{"compound": "O5 Ta2", "space_group": "Cmmm", "method": "MACE-MPA-0 (machine-learned potential)", "heat of formation [eV/atom]": -3.0, "experiment": "O5 Ta2 (β, orthorhombic): formation enthalpy -2045.3 kJ/mol, or -3.0283 eV/atom"}
{"compound": "ordered GaTe0.75Se0.25", "space_group": "P-3m1", "system": "tellurium-site antimony (site 3 of 3), site fraction 1/18", "method": "MACE-MPA-0+D3(BJ) (machine-learned potential)", "substitutional energy [eV]": 0.8}
{"compound": "Al7 Cu1", "space_group": "C2/m", "system": "neutral vacant aluminum site (site 3 of 4), simulation box of 24 atoms", "method": "DFT-r2SCAN", "average displacement of first-nearest-neighbor atoms away from the defect site [angstrom]": -0.032, "maximum atomic displacement in the host lattice [angstrom]": 0.214}
{"compound": "rock-salt CdSe", "system": "(001) face, thickness t = 8.6 Å", "method": "DFT-PBE", "specific surface energy [J/m^2]": 0.2}
{"compound": "Ge1 N4 Si2", "space_group": "Pm", "method": "HSE06@PBE", "calculated largest spacing between adjacent energy levels near the Fermi level [eV]": 5.281, "calculated HOMO-LUMO gap [eV]": 5.281}
{"compound": "Ga4Se3S", "system": "sheet", "method": "WC", "remark": "doubtful", "valence band maximum below the vacuum level [eV]": 5.8}
{"compound": "hcp Fe", "space_group": "P6_3/mmc", "system": "(0001) face, thickness t = 9.5 Å", "method": "DFT-PBE", "remark": "doubtful", "density of states within about 0.2 eV of the Fermi energy [states/eV per atom]": 1.771}
{"compound": "ordered Hf0.5Ti0.5N", "space_group": "P-6m2", "system": "(11-20) face, thickness t = 7.6 Å", "method": "DFT-PBEsol", "specific surface energy [J/m^2]": 3.0}
{"compound": "Ni1 Ru1 Si4", "space_group": "P4/mmm", "method": "DFT-PBE", "density of states within about 0.4 eV of the Fermi energy [states/eV per atom]": 0.354}
{"compound": "ordered Mg0.5Zn0.5O", "space_group": "Pmn2_1", "system": "neutral native zinc interstitial, 32-atom supercell, referenced to the pure elements", "method": "DFT (LDA)", "remark": "doubtful: it includes the strain energy of another functional's geometry", "ΔEf [eV]": 2.9}
{"compound": "TaVC2", "space_group": "Pmm2", "method": "DFT-PBE", "density of states within about 0.4 eV of the Fermi energy [states/eV per atom]": 0.702, "spin polarization P close to the Fermi level [%]": 0.81, "largest single-site spin moment (m_max) [μ_B]": 0.683}
{"compound": "ordered Al0.5Ga0.5H3", "space_group": "Imma", "method": "DFT-PBE", "heat of formation [eV/atom]": 0.1}
{"compound": "α-LiGaO2", "system": "(11-20) face, thickness t = 4.4 Å", "method": "DFT-PBEsol", "valence band maximum below the vacuum level [eV]": 5.5}
{"compound": "PtNiSi2", "system": "(010) film, about 11 Å thick (on the ordered crystal's own axes), with Ge for the outermost Si", "method": "DFT-PBEsol", "average nearest-neighbor distance [angstrom]": 2.357, "separation of the outermost nuclei along the surface normal [angstrom]": 9.986, "substituent–host nearest-neighbor distance in the film [angstrom]": 2.393}
{"compound": "diamond-cubic Ge", "space_group": "Fd-3m", "system": "(001) face, 18.7 Å thick hydrogen-passivated film", "method": "DFT-PBEsol", "γ (relative to bulk and molecular H2) [J/m^2]": 0.611}
{"compound": "ordered RbBr0.5I0.5", "space_group": "P4/mmm", "system": "(110) face, thickness t = 10.6 Å", "method": "DFT-PBEsol", "specific surface energy [J/m^2]": 0.1}
{"compound": "Pd2GeSi", "space_group": "P21/m", "system": "(001) surface, 6.3 Å film", "method": "DFT-PBE", "work function Φ [eV]": 4.3}
{"compound": "Ca1 Cl2", "space_group": "Fm-3m", "system": "neutral oxygen interstitial defect, 24-atom cell, Cl-rich growth conditions", "method": "DFT-PBEsol", "ΔEf [eV]": 0.7}
{"compound": "ordered MoS1.5Te0.5", "space_group": "P3m1", "system": "tellurium-site bismuth, site fraction 1/4", "method": "SevenNet-l3i5+D3(BJ) (machine-learned potential)", "substitutional energy [eV]": 0.5}
{"compound": "theta-TaN", "space_group": "P-6m2", "method": "rVV10", "volume [Å^3/atom]": 11, "experiment": "volume 10.78 Å³/atom (diffraction)"}
{"compound": "LiBeAs", "space_group": "P4/nmm", "method": "DFT-HSE06", "calculated largest spacing between adjacent energy levels near the Fermi level [eV]": 1.645, "calculated HOMO-LUMO gap [eV]": 1.645}
{"compound": "Ga3AsSb2", "space_group": "I-4m2", "method": "DFT-r2SCAN", "calculated largest spacing between adjacent energy levels near the Fermi level [eV]": 0.306, "calculated HOMO-LUMO gap [eV]": 0.306}
{"compound": "rock-salt HfC", "method": "DFT-r2SCAN", "B0 [GPa]": 246, "experiment": "bulk modulus 242 GPa (B1 NaCl, 298 K)"}
{"compound": "PbCdTe2", "space_group": "Pmn21", "system": "(100) surface, 9.1 Å film", "method": "DFT (LDA)", "calculated band gap [eV]": 0.8}